Simulation summary

| Formula | Space group | Method | E_f [eV/atom] | experiment |
|---|---|---|---|---|
| PtTe2 | P-3m1 | rev-vdW-DF2 | -0.38 | formation enthalpy = -81 kJ/mol (powder, 298.15 K, calorimetry) |
| Mg13Se7S6 | R-3 | PBEsol | -1.35 | - |
| In4NiSr | Cmcm | r²SCAN | -0.40 | - |
| Tl2Sb2O9P2 | P1 | r²SCAN | -1.80 | - |